First-principles data

compound; symmetry; case; method; remark; result; experiment
cubic CsCaCl3; -; +3% biaxial strain in the (110) plane; LDA; -; "elastic strain energy 9.128 meV atom⁻¹; direction-averaged in-plane stress σip (positive for tension) 1.618 GPa"; -
Mg2GeSiO6; Cc; -; PBE; -; average electron effective mass 0.44 m₀; -
SnF2; P4_2/mnm; -; SevenNet-l3i5 (machine-learned potential); -; relative energy vs. the P41212 polymorph 77.85 meV atom⁻¹; -
pyrite-type SiO2; Pa-3; at 8 GPa; BKS (force field); -; mean atomic volume 7.0 A^3/atom; SiO2 (P3221) at ambient pressure: volume = 12.55 Å³/atom (diffraction)
ZnO; P4_2/mnm; +3% biaxial strain in the (001) plane; PET-MAD-S 1.6 (machine-learned potential); -; "elastic strain energy 9.728 meV atom⁻¹; direction-averaged in-plane stress σip (positive for tension) 4.309 GPa"; -
Sc3GaN4; Pmmm; -; PBEsol; -; "density ρ 5.025 g/cc; nearest-neighbor distance averaged over all atoms 2.188 Å; unit-cell edge length a 3.124 Å; b-axis length 4.451 Å; c 6.194 Å; average distance from the Ga site to its 6 nearest neighbors 2.190 Å"; -
chalcopyrite CuGaTe2; I-42d; -0.8% biaxial strain in the (001) plane; PET-OMAD-S (machine-learned potential); without LO-TO splitting; highest phonon wavenumber at q = 0 (without LO–TO splitting) 204 cm⁻¹; -
ordered CoNiAs1.5P0.5; Pmm2; at 20 GPa; PBEsol; -; electronic density of states near the Fermi level (within about 0.2 eV) 0.541 states/eV per atom; -